crystal	space group	case	method	remark	result	lab value
MgHgZn2Se4	P3m1	-	DFT-PBEsol	-	frequency of the lowest Γ-point optical mode (negative values denote imaginary frequencies) 22.50 cm-1; lattice thermal conductivity at room temperature, averaged over x, y and z 2.518 W/(m K); basal-plane (⊥ c) lattice thermal conductivity at room temperature 3.202 W/(m K); directionally averaged lattice thermal conductivity at room temperature without isotope scattering 2.592 W/(m K)	-
Na2GeMoN4	I-4	-0.8% uniaxial strain along [001]	DFT (r2SCAN)	-	calculated energy band gap 2.07 eV	-
Heusler HfPd2Sn	Fm-3m, #225	-	DFT (r2SCAN)	-	lattice parameter a 6.560 Å; theoretical density 12.00 g/cc; nearest-neighbor distance averaged over all atoms 2.840 Å; smallest first-neighbour distance of hafnium 2.840 Å; longest Hf bond length in the first coordination shell 2.840 Å	a = 6.527 Å (cubic MnCu2Al-type full Heusler, 300 K, powder XRD)
tetragonal TiIr	-	-	DFT (LDA)	-	density of states within about 0.2 eV of the Fermi energy 1.019 states/eV per atom; mean carrier speed at the Fermi energy 4.195 10⁵ m/s	-
Co4Pt2Ni2Al3Si	Fmm2, #42	-	DFT (r2SCAN)	doubtful: the cell isn't fully relaxed	average volume per atom 13.9 Å3/atom	-
ordered AlP0.6As0.4	Imm2, #44	at a pressure of 1 GPa	PET-OMAD-S (machine-learned potential)	-	average volume per atom 21.1 Å3/atom	-
Pb2Sn2Se2STe	Cm, #8	biaxial ε_∥ = +3%, (001) plane	PET-OMat-S (machine-learned potential)	-	average volume per atom 30.6 Å3/atom	-
ScMgAu2	P4/mmm, #123	-	PET-OMat-S (machine-learned potential)	-	elastic stiffness coefficient c44 40.48 GPa; Hill-averaged Poisson ratio 0.339; longitudinal sound velocity v_l (polycrystalline) 3.523 km s⁻¹; polycrystalline transverse sound velocity 1.739 km s⁻¹; Debye characteristic temperature from elastic data 217.7 K	-
Ta2Co3Ni	R-3m, #166	-	SevenNet-l3i5 (machine-learned potential)	-	Debye characteristic temperature from elastic data 355.4 K	-
In3GaPSb3	Pm, #6	-	DFT-PBEsol	-	frequency of the lowest Γ-point optical mode (negative values denote imaginary frequencies) 26.32 cm-1	-
YNiIn2	Cmcm, #63	-	SOGGA11	-	enthalpy of formation -0.54 eV per atom	-
Zr3Nb2TiN6	P3m1, #156	-	DFT (r2SCAN)	-	density of states within about 0.4 eV of the Fermi energy 0.313 states/eV per atom	-
In2GaAlP4	Pm, #6	-3% strain along the [010] axis, no transverse cell relaxation	hybrid DFT (HSE06)	without LO-TO splitting	highest optical phonon frequency at Γ 437 cm-1	-
NaMg2AlS4	I-42m, #121	+2.4% (100) biaxial strain, out-of-plane dimension fixed	DFT (r2SCAN)	-	frequency of the lowest Γ-point optical mode (negative values denote imaginary frequencies) 119.3 cm-1; average high-frequency dielectric constant 3.705; static refractive index n(0) averaged over directions 1.925	-
LaPdGa5	P4/mmm, #123	-	PET-OMAD-S (machine-learned potential)	-	frequency of the lowest Γ-point optical mode (negative values denote imaginary frequencies) 55.99 cm-1	-
K2SrTa2O7	I4/mmm, #139	-	DFT (r2SCAN)	doubtful: two programs disagree under PBEsol	ε(0) 42.1	-
WNi6In	P4/mmm	-	hybrid DFT (HSE06)	doubtful: it includes the strain energy of another functional's geometry	enthalpy of formation 0.01 eV per atom	-
TaRuAs	F-43m, #216	biaxial ε_∥ = +3%, (111) plane	PET-OMat-S (machine-learned potential)	-	strain energy per atom 23.97 meV atom⁻¹; avg. in-plane stress (+ = tension) 7.077 GPa	-
Cd2Pb2SeTe3	R3m, #160	using the Cd2Hg2SeTe3 cell parameters	SCAN	-	calculated energy band gap 0.77 eV	-
Ag3CuIn2	Pm, #6	-	DFT (r2SCAN)	-	average volume per atom 17.9 Å3/atom	-
tin diselenide (SnSe2)	R-3m, #166	at a pressure of 6 GPa	rVV10	-	average volume per atom 24.3 Å3/atom	SnSe2 (P-3m1) at ambient pressure: volume 25.74 Å³/atom (diffraction)
RhSn2	Fm-3m, #225	-	HISS	-	frequency of the lowest Γ-point optical mode (negative values denote imaginary frequencies) 145.1 cm-1	-
CaGeF6	Fm-3m, #225	-	SevenNet-0 (machine-learned potential)	without LO-TO splitting	highest optical phonon frequency at Γ 631 cm-1	-
Tl2MoO2S2	C2/c	-	DFT (r2SCAN)	-	enthalpy of formation -1.15 eV per atom	-
Mg2HfO4	C2/m	-1.5% biaxial strain in the (100) plane	SevenNet-l3i5 (machine-learned potential)	-	strain energy per atom 4.451 meV atom⁻¹; avg. in-plane stress (+ = tension) -3.652 GPa	-
LaGaAl	C2/m	-	MACE-MPA-0 (machine-learned potential)	-	frequency of the lowest Γ-point optical mode (negative values denote imaginary frequencies) 67.94 cm-1	-
MgZr4Ag	P4/mmm, #123	-	DFT-PBEsol	doubtful	λ_ep 0.712	-
In4AlPN4	Imm2, #44	-	hybrid DFT (HSE06)	doubtful: it includes the strain energy of another functional's geometry	enthalpy of mixing ΔH_mix from the Imm2 end members In4AlP5 and In4AlN5 102.9 meV atom⁻¹	-
MoCo2NiAl2	I4mm, #107	-	DFT (LDA)	-	magnetic moment per atom 0.00 Bohr magnetons per atom	-
K2MgGeCl6	R-3, #148	-	hybrid DFT (HSE06)	-	theoretical density 2.440 g/cc; nearest-neighbor distance averaged over all atoms 2.658 Å; lattice parameter a 7.244 Å; unit cell dimension c 17.43 Å; mean bond length between the Mg site and its 3 nearest neighbours 2.516 Å	-
Hg3Pb2Se5	R3m, #160	-	optPBE-vdW	-	calculated energy band gap 0.00 eV	-
NbAs	I41md	+1.8% shear strain between [100] and [001]	DFT-PBEsol	-	strain energy per atom 1.201 meV atom⁻¹; shear stress σ_s 1.422 GPa	-